## InGa₂F₉ (P321), evaluated at temperature T = 600 K
r2SCAN results
κL along a: 1.8 W/m-K
lattice thermal conductivity κl in the b direction: 1.8 W/m-K
κ_lat (c axis): 3.0 W/m-K

## K2Mn3Te4 (Ibam), at 300 K
r2SCAN+rVV10 results
phonon thermal conductivity: 0.84 W/m-K
kL (no isotope scattering): 0.84 W/m-K
phonon thermal conductivity κph in grains of size 100 nm: 0.67 W/m-K
lattice thermal diffusivity (D_lat): 0.65 mm²/s
heat capacity at constant volume (Cv): 1.28 MJ/(m³ K)
anharmonic phonon linewidth as a percentage of phonon frequency (weighted by heat capacity): 3.2

## La₃CuGeS₇ (P6₃), evaluated at temperature T = 300 K
r2SCAN results
phonon thermal conductivity: 2.5 W/m-K
kL (no isotope scattering): 2.5 W/m-K
phonon thermal conductivity κph in grains of size 100 nm: 1.5 W/m-K
lattice thermal diffusivity (D_lat): 1.5 mm²/s
heat capacity at constant volume (Cv): 1.66 MJ/(m³ K)
anharmonic phonon linewidth as a percentage of phonon frequency (weighted by heat capacity): 1.8

## K₄MnBr₆ (R3̄c), evaluated at temperature T = 300 K
r2SCAN+U+rVV10 results
κL along a: 0.45 W/m-K
lattice thermal conductivity κl in the b direction: 0.45 W/m-K
κ_lat (c axis): 0.63 W/m-K

## LaCrO3 (Pnma), at 600 K
r2SCAN+U results
κL along a: 3.5 W/m-K
lattice thermal conductivity κl in the b direction: 2.8 W/m-K
κ_lat (c axis): 3.5 W/m-K

## FeBO₃ (Pnma), evaluated at temperature T = 300 K
r2SCAN+U results
phonon thermal conductivity: 11 W/m-K
kL (no isotope scattering): 11 W/m-K
phonon thermal conductivity κph in grains of size 100 nm: 7.5 W/m-K
lattice thermal diffusivity (D_lat): 4.0 mm²/s
heat capacity at constant volume (Cv): 2.80 MJ/(m³ K)
anharmonic phonon linewidth as a percentage of phonon frequency (weighted by heat capacity): 1.4

## Sr3Ga2N4 (Pnna), at 300 K
r2SCAN results
phonon thermal conductivity: 2.7 W/m-K
kL (no isotope scattering): 2.7 W/m-K
phonon thermal conductivity κph in grains of size 100 nm: 2.1 W/m-K
lattice thermal diffusivity (D_lat): 1.2 mm²/s
heat capacity at constant volume (Cv): 2.14 MJ/(m³ K)
anharmonic phonon linewidth as a percentage of phonon frequency (weighted by heat capacity): 2.4

## Cs₂Co₃S₄ (Ibam), evaluated at temperature T = 300 K
r2SCAN results
phonon thermal conductivity: 2.1 W/m-K
kL (no isotope scattering): 2.1 W/m-K
phonon thermal conductivity κph in grains of size 100 nm: 1.7 W/m-K
lattice thermal diffusivity (D_lat): 1.4 mm²/s
heat capacity at constant volume (Cv): 1.57 MJ/(m³ K)
anharmonic phonon linewidth as a percentage of phonon frequency (weighted by heat capacity): 1.5

## LaPS (Pnma), evaluated at temperature T = 600 K
r2SCAN results
κL along a: 2.5 W/m-K
lattice thermal conductivity κl in the b direction: 3.6 W/m-K
κ_lat (c axis): 1.5 W/m-K

## CaZn₂P₂ (P3̄m1), evaluated at temperature T = 300 K
r2SCAN results
phonon thermal conductivity: 6.3 W/m-K
kL (no isotope scattering): 6.5 W/m-K
phonon thermal conductivity κph in grains of size 100 nm: 3.9 W/m-K
lattice thermal diffusivity (D_lat): 3.2 mm²/s
heat capacity at constant volume (Cv): 2.00 MJ/(m³ K)
anharmonic phonon linewidth as a percentage of phonon frequency (weighted by heat capacity): 2.4
experiment: thermal conductivity = 3.3 W/(m K) (295 K, experimental lattice thermal conductivity)

## CaAlSiO4F (C2/c), at 300 K
r2SCAN results
phonon thermal conductivity: 7.6 W/m-K
kL (no isotope scattering): 7.6 W/m-K
phonon thermal conductivity κph in grains of size 100 nm: 5.5 W/m-K
lattice thermal diffusivity (D_lat): 2.9 mm²/s
heat capacity at constant volume (Cv): 2.60 MJ/(m³ K)
anharmonic phonon linewidth as a percentage of phonon frequency (weighted by heat capacity): 1.8

## BaGe₂As₂ (P4₂mc), evaluated at temperature T = 300 K
r2SCAN+rVV10 results
κL along a: 1.7 W/m-K
lattice thermal conductivity κl in the b direction: 1.7 W/m-K
κ_lat (c axis): 1.7 W/m-K

## NiTi3V2(PO4)6 (R3), at 600 K
r2SCAN+U results
κL along a: 2.4 W/m-K
lattice thermal conductivity κl in the b direction: 2.4 W/m-K
κ_lat (c axis): 2.3 W/m-K

## BaSr₂Bi₂ (P3̄m1), evaluated at temperature T = 600 K
r2SCAN+rVV10 results
phonon thermal conductivity: 0.75 W/m-K
kL (no isotope scattering): 0.75 W/m-K
phonon thermal conductivity κph in grains of size 100 nm: 0.61 W/m-K
lattice thermal diffusivity (D_lat): 0.80 mm²/s
heat capacity at constant volume (Cv): 0.94 MJ/(m³ K)
anharmonic phonon linewidth as a percentage of phonon frequency (weighted by heat capacity): 5.0

## Mg2Ta2O7 (P-1), at 300 K
r2SCAN results
κL along a: 3.9 W/m-K
lattice thermal conductivity κl in the b direction: 4.2 W/m-K
κ_lat (c axis): 3.9 W/m-K

## BaHg₂O₂Cl₂ (P4/mbm), evaluated at temperature T = 300 K
r2SCAN results
κL along a: 1.1 W/m-K
lattice thermal conductivity κl in the b direction: 1.1 W/m-K
κ_lat (c axis): 1.2 W/m-K

## HgBeTe₂ (Pna2₁), evaluated at temperature T = 300 K
r2SCAN+rVV10 results
phonon thermal conductivity: 1.5 W/m-K
kL (no isotope scattering): 1.5 W/m-K
phonon thermal conductivity κph in grains of size 100 nm: 0.75 W/m-K
lattice thermal diffusivity (D_lat): 1.1 mm²/s
heat capacity at constant volume (Cv): 1.36 MJ/(m³ K)
anharmonic phonon linewidth as a percentage of phonon frequency (weighted by heat capacity): 2.2

## MgRuO₄ (P2/c), evaluated at temperature T = 600 K
r2SCAN results
phonon thermal conductivity: 4.1 W/m-K
kL (no isotope scattering): 4.1 W/m-K
phonon thermal conductivity κph in grains of size 100 nm: 3.5 W/m-K
lattice thermal diffusivity (D_lat): 1.1 mm²/s
heat capacity at constant volume (Cv): 3.55 MJ/(m³ K)
anharmonic phonon linewidth as a percentage of phonon frequency (weighted by heat capacity): 4.5

## Sr₂(CN₂)Cl₂ (C2/m), evaluated at temperature T = 300 K
r2SCAN results
phonon thermal conductivity: 4.2 W/m-K
kL (no isotope scattering): 4.3 W/m-K
phonon thermal conductivity κph in grains of size 100 nm: 3.0 W/m-K
lattice thermal diffusivity (D_lat): 2.7 mm²/s
heat capacity at constant volume (Cv): 1.58 MJ/(m³ K)
anharmonic phonon linewidth as a percentage of phonon frequency (weighted by heat capacity): 1.9

## Ba₂CaGa₂P₄ (C2/m), evaluated at temperature T = 300 K
r2SCAN+rVV10 results
phonon thermal conductivity: 3.0 W/m-K
kL (no isotope scattering): 3.0 W/m-K
phonon thermal conductivity κph in grains of size 100 nm: 2.1 W/m-K
lattice thermal diffusivity (D_lat): 1.9 mm²/s
heat capacity at constant volume (Cv): 1.56 MJ/(m³ K)
anharmonic phonon linewidth as a percentage of phonon frequency (weighted by heat capacity): 1.7

## ZrSeS (P3m1), evaluated at temperature T = 300 K
r2SCAN+rVV10 results
κL along a: 13 W/m-K
lattice thermal conductivity κl in the b direction: 13 W/m-K
κ_lat (c axis): 3.1 W/m-K

## Mg₃Mn₂O₈ (Cmce), evaluated at temperature T = 600 K
r2SCAN+U results
phonon thermal conductivity: 4.5 W/m-K
kL (no isotope scattering): 4.5 W/m-K
phonon thermal conductivity κph in grains of size 100 nm: 3.6 W/m-K
lattice thermal diffusivity (D_lat): 1.3 mm²/s
heat capacity at constant volume (Cv): 3.50 MJ/(m³ K)
anharmonic phonon linewidth as a percentage of phonon frequency (weighted by heat capacity): 3.8

## Na₂PdO₃ (C2/m), evaluated at temperature T = 600 K
r2SCAN results
phonon thermal conductivity: 5.1 W/m-K
kL (no isotope scattering): 5.2 W/m-K
phonon thermal conductivity κph in grains of size 100 nm: 4.3 W/m-K
lattice thermal diffusivity (D_lat): 1.5 mm²/s
heat capacity at constant volume (Cv): 3.53 MJ/(m³ K)
anharmonic phonon linewidth as a percentage of phonon frequency (weighted by heat capacity): 2.9

## tetradymite-type Bi₂TeSe₂, evaluated at temperature T = 300 K
r2SCAN+rVV10 results
κL along a: 2.2 W/m-K
lattice thermal conductivity κl in the b direction: 2.2 W/m-K
κ_lat (c axis): 0.78 W/m-K
experiment: thermal conductivity = 1.45 W/(m K) (total, n-type)